Calculated properties

Compound; Symmetry; Case; measured; Theory; Remark; Electron band mass [m_e]
layered perovskite Na₂La₂Ti₃O₁₀; -; at 2 GPa; -; DFT-r2SCAN; -; 0.62
MoSeTe; P-6m2, hexagonal; +0.75% biaxial strain in the (0001) plane; -; rev-vdW-DF2; doubtful: the gap is so narrow that the bands may be inverted; 0.67
HfZrTi₂O₈; C222, orthorhombic; -; -; PW91; doubtful; 0.77
NaAgCl₂; P4/mmm, tetragonal; -; -; DFT-PBEsol; -; 0.29
B6N5P; R32; -; -; GFN1-xTB (tight binding); -; 1.45
Sc₂AlGaO₆; Cm, monoclinic; +2.4% biaxial strain in the (010) plane; -; optB88-vdW; -; 0.55
Sn₂ZrS₆; P-3m1, trigonal; -; -; RPBE; -; 0.66
B3 aluminum phosphide; -; -; -; DFT-PBEsol; -; 0.32
Ag2TeO3; Pma2; -; -; PBE+D3(BJ); -; 0.70
TiRuTe; F-43m, cubic; +4.5% biaxial strain in the (111) plane; -; DFT-PBEsol; -; 0.68
SnSiSe₄; C2, monoclinic; -; -; DFT-r2SCAN; -; 0.46
W2MoO9; Cmmm; -; -; DFT-PBE; doubtful: the gap is so narrow that the bands may be inverted; 0.23
Sc6AlN7; C2/m; -; -; DFT-PBE; doubtful: the gap is so narrow that the bands may be inverted; 0.25
copper iodide (CuI); P3m1, trigonal; -; CuI (F-43m): electron mass 0.3 m_e (quoted handbook value); GLLB-SC; -; 0.23
InGaAl₂N₄; Pm, monoclinic; -; -; DFT-PBEsol; -; 0.20
LaYAl₂O₆; R32, rhombohedral; -; -; revPBE; -; 1.33
silver thioarsenite (Ag₃AsS₃); R3c, rhombohedral; -; -; DFT-PBE; doubtful; 0.49
titanium dioxide(B); -; -; TiO2 (anatase, I41/amd): electron mass 1 m_e (smallest effective mass, slightly oxygen-deficient); DFT-r2SCAN; -; 2.11
strontium stannate (SrSnO₃); R-3, rhombohedral; -; -; MS2; -; 0.36
KLaSn2O6; P4/mmm; -1% uniaxial strain along [001]; -; DFT-PBEsol; -; 0.21
LaAlSi2O7; C2; -; -; DFT-PBEsol; -; 0.48
InLiTe; Pnma, orthorhombic; -; -; DFT (LDA); -; 0.23
Sc₂AlN₃; Immm, orthorhombic; -; -; DFT-PBEsol; doubtful; 0.31
Li₂GeWO₆; P4/m, tetragonal; -; -; DFT-PBE; -; 0.38